{"formula": "stishovite (SiO2)", "sg": "P42/mnm", "lab value": "optical gap 8.75 eV (single crystal, 290 K, optical absorption threshold)", "xc": "optB88-vdW", "computed lowest direct bandgap [eV]": 5.378}
{"formula": "orthorhombic ordered Ga0.25Al0.75P0.25Sb0.25As0.5", "sg": "Amm2", "xc": "GGA-PBE", "a [Å]": 4.099, "b-axis length [Å]": 8.211, "c lattice constant [Å]": 11.58, "mass per unit volume [g/cc]": 3.864, "avg. NN distance rNN [Å]": 2.465, "shortest bond length from Al to its first coordination sphere [Å]": 2.422}
{"formula": "rhombohedral CuSbF4", "sg": "R-3m", "xc": "r²SCAN", "computed energy gap [eV]": 1.2}
{"formula": "tetragonal Y2NdO4Cl", "sg": "P4/mmm", "xc": "GGA-PBE", "ΔHf [eV/atom]": -3.2}
{"formula": "PtAl3", "sg": "R-3m", "xc": "PET-OMat-S (machine-learned potential)", "ΔHf [eV/atom]": -0.4}
{"formula": "cubic cadmium antimonide (Cd3Sb2)", "sg": "Pn-3m", "xc": "r²SCAN", "average volume per atom [Å³/atom]": 31}
{"formula": "rhombohedral magnesium gallium phosphide (MgGa2P2)", "sg": "R-3m", "xc": "GGA-PBE", "mass per unit volume [g/cc]": 3.791, "avg. NN distance rNN [Å]": 2.496, "a [Å]": 3.779, "c lattice constant [Å]": 23.98, "average distance from the P site to its 6 nearest neighbors [Å]": 2.593}
{"formula": "tetragonal MnFePdNi5 intermetallic", "sg": "P4/mmm", "case": "under biaxial strain of -1.5% in the (001) plane", "xc": "DFT-LDA", "total magnetic moment per atom [Bohr magnetons per atom]": 1.1}
{"formula": "W4Se3Te5", "sg": "Pm", "case": "+0.5% biaxial strain in the (001) plane", "xc": "r²SCAN", "computed energy gap [eV]": 0.0}
{"formula": "tetragonal MgGeO3", "sg": "P4mm", "xc": "PBE+D3(BJ)", "remark": "doubtful", "orientationally averaged effective hole mass (harmonic average) [m₀]": 1.187}
{"formula": "cubic scandium iron selenide (Sc2FeSe4)", "sg": "Fd-3m", "xc": "PET-OMat-S (machine-learned potential)", "ΔHf [eV/atom]": -1.2}
{"formula": "vacancy-ordered double perovskite SnRb2Cl6", "lab value": "volume 28.94 Å³/atom (diffraction)", "xc": "PBEsol+D3", "average volume per atom [Å³/atom]": 28}
{"formula": "CsCl-type RbBr", "sg": "Pm-3m", "case": "+0.75% uniaxial strain along [110]", "lab value": "unstrained RbBr (face-centred cubic, Fm-3m): density 3.35 g/cm³", "xc": "GGA-PBEsol", "mass per unit volume [g/cc]": 4.053, "avg. NN distance rNN [Å]": 3.518, "shortest bond length from Rb to its first coordination sphere [Å]": 3.518, "longest Rb bond length in the first coordination shell [Å]": 3.544, "⟨ε⊥⟩ [%]": -0.209}
{"formula": "orthorhombic ordered Sn0.5Ge0.5", "sg": "Imm2", "case": "-2% [010] uniaxial strain", "xc": "GGA-PBEsol", "density of states N(E) averaged over approximately EF ± 0.2 eV [states/eV per atom]": 0.089, "E(ε) − E(0) [meV/atom]": 2.917, "stress along the uniaxial loading direction (positive for tension) [GPa]": -1.602}
{"formula": "GeTiO3", "sg": "Amm2", "xc": "GGA-PBEsol", "remark": "doubtful", "CBM effective mass [m₀]": 1.59}
{"formula": "NbIrCo2", "sg": "P4/mmm", "xc": "GGA-PBEsol", "softest optical mode frequency at q = 0 (negative if unstable) [1/cm]": 151.7}
{"formula": "α-Fe", "lab value": "C12 146.5 GPa (α, single crystal, 293 K, ultrasonic), C44 112 GPa (bcc, single crystal, 298 K), ordered moment 2.22 μB (bcc, for Fe, polarised neutron diffraction)", "xc": "GGA-PBEsol", "elastic constant C12 [GPa]": 174.8, "elastic constant C44 [GPa]": 124.6, "largest on-site spin moment [μ_B]": 2.102}
{"formula": "Ni2AgSn", "sg": "Fm-3m", "xc": "MACE-MPA-0 (machine-learned potential)", "ΔHf [eV/atom]": 0.0}
{"formula": "tetragonal ZnCu2 intermetallic", "sg": "I4/mmm", "case": "under biaxial strain of +2% in the (001) plane", "xc": "GGA-PBE", "remark": "doubtful", "E(ε) − E(0) [meV/atom]": 0.843}
{"formula": "monoclinic Ni2CoPtGe2Si2", "sg": "Pm", "xc": "PET-OMat-S (machine-learned potential)", "softest optical mode frequency at q = 0 (negative if unstable) [1/cm]": 104.6}
{"formula": "monoclinic ordered Rb0.5Li0.5F", "sg": "C2/c", "case": "+2% [100] uniaxial strain", "xc": "GGA-PBEsol", "remark": "doubtful", "orientationally averaged effective hole mass (harmonic average) [m₀]": 5.734}
{"formula": "hexagonal hafnium sulfide (Hf2S)", "sg": "P63/mmc", "case": "under biaxial strain of +1.5% in the (11-20) plane", "xc": "r²SCAN", "density of states N(E) averaged over approximately EF ± 0.2 eV [states/eV per atom]": 0.406}
{"formula": "monoclinic TiZnTeO6", "sg": "Cm", "xc": "DFT-LDA", "orientationally averaged effective hole mass (harmonic average) [m₀]": 1.463}
{"formula": "cubic Sc3BBi", "sg": "Pm-3m", "xc": "GGA-PBEsol", "remark": "doubtful: differences from other cells or methods may come from unequal k-meshes, smearings or other settings", "bulk modulus K [GPa]": 85}